Computed values

HSE06 hybrid DFT run on anatase-type zirconia (space group I4₁/amd), biaxially strained by -1.2% in the (110) plane finished: calculated smallest direct gap = 5.723 eV [lab value: unstrained ZrO2 (monoclinic, P21/c): smallest direct gap 5.3 eV (electron energy loss spectroscopy)]